Simulation summary

r2SCAN meta-GGA gives tetragonal Y3Si6N11 [P4bm] (remark: doubtful) an electron effective mass of 1.98 m_e.
PET-OMAD-S (machine-learned potential) predicts that trigonal SnSi4C5 [P3m1] has an elastic constant C44 of 116.5 GPa.
DFT-LDA gives MgZn4O5 [I-4m2] (remark: doubtful: it includes the strain energy of another functional's geometry) a formation energy of -1.96 eV/atom.
DFT (PBEsol) gives cubic GaIrLi2 [F-43m] a volume of 13.2 Å³/atom. Experiment gives GaIrLi2 (Fm-3m) a volume of 13.77 Å³/atom (diffraction).
MACE-MPA-0 (machine-learned potential) predicts that orthorhombic SnAgAu2 [Amm2] (uniaxial strain ∥ [001]: +1.5%) has a volume of 19.7 Å³/atom.
DFT (PBE) predicts that orthorhombic NiCoGeSi [Pmn2_1] has a density of states within about 0.2 eV of the Fermi level of 0.341 states/eV per atom.
PBE+U gives tetragonal NiCo3Cs4F12 [I4/mmm] a magnetic moment of 0.05 μB/atom.
DFT (PBE) predicts that monoclinic MoWO6 [P2_1/m] (uniaxial strain ∥ [001]: +3%) has a longest distance from O to its first shell of neighbours of 1.916 Å and a mean transverse strain of -0.520 %.
DFT (PBEsol) gives tetragonal NiCoFe [I4mm] a density of states within about 0.2 eV of the Fermi level of 1.145 states/eV per atom, a mean Fermi velocity of 2.614 10⁵ m/s, a spin polarisation near the Fermi level of -65.32 % and a largest spin moment on one atom of 2.465 μB.
PET-OMAD-S (machine-learned potential) predicts that Pt2CuAl5 [Pm] (-1.5% biaxial strain in the (010) plane) (remark: doubtful: it relaxed to a cell whose proportions differ from the given one's by over 8%) has a volume of 14.4 Å³/atom.
DFT (PBE) gives cubic Sr2Si [Fm-3m] (cell parameters taken from Ca2Si) (remark: doubtful: the gap is so narrow that the bands may be crossed or inverted) a calculated smallest direct gap of 0.021 eV.
r2SCAN+D3(BJ) predicts that trigonal SnAsBr [P3m1] has a formation energy of -0.32 eV/atom.
SevenNet-l3i5 (machine-learned potential) gives orthorhombic ZnMgTe2 [Cmmm] a formation energy of -0.63 eV/atom.
MACE-MPA-0 (machine-learned potential) gives a sheet of TaWS4 (-0.75% uniaxial strain in its plane, at right angles to a shortest lattice vector) (remark: without LO-TO splitting) a highest zone-center phonon of 384 cm-1.
PET-OMat-S (machine-learned potential) gives CaSi6 [Cmcm] a shear modulus (Hill average) of 40.89 GPa, a Young's modulus (Hill average) of 102.8 GPa, a Poisson's ratio (Hill average) of 0.258, a longitudinal speed of sound in a polycrystal of 6.876 km/s, a transverse speed of sound in a polycrystal of 3.930 km/s and an elastic Debye temperature of 489.9 K.
rSCAN predicts that GaAs (remark: without LO-TO splitting) has a highest zone-center phonon of 272 cm-1. In experiments on GaAs (F-43m), the highest zone-centre phonon is 267.5 cm⁻¹ (zone-centre TO phonon).
r2SCAN meta-GGA predicts that monoclinic Al2GaIn5N8 [Cm] (-3.6% (001) biaxial strain) has a longest distance from In to its first shell of neighbours of 2.214 Å and a strain normal to the (001) plane of 2.908 %.
DFT (PBE) predicts that orthorhombic perovskite TiBaO3 (+1% (010) biaxial strain) has an energy relative to the unstrained cell of 2.279 meV/atom and a mean in-plane stress, positive in tension of 2.535 GPa.
DFT (PBE) predicts that η-Ni2Nb4C has a lattice constant a of 11.73 Å. When it is measured, a = 11.64 Å (powder).
BLYP predicts that a 2D sheet of GaTlSSe (remark: doubtful) has an electron affinity of 4.92 eV.
r2SCAN meta-GGA predicts that a sheet of HfSnS2Se2 (remark: doubtful: it includes the strain energy of another functional's geometry) has a formation energy of -0.99 eV/atom.
PET-OMat-S (machine-learned potential) predicts that orthorhombic GeMoCSn [Pmm2] has a formation energy of 0.64 eV/atom.
DFT (PBEsol) predicts that NbAs [I41md] has a lowest optical phonon at the zone centre (negative if imaginary) of 147.1 cm⁻¹.
RPBE predicts that orthorhombic Ru3NbTaTi [Pmm2] (under an applied pressure of 8 GPa) has a calculated band gap of 0.00 eV.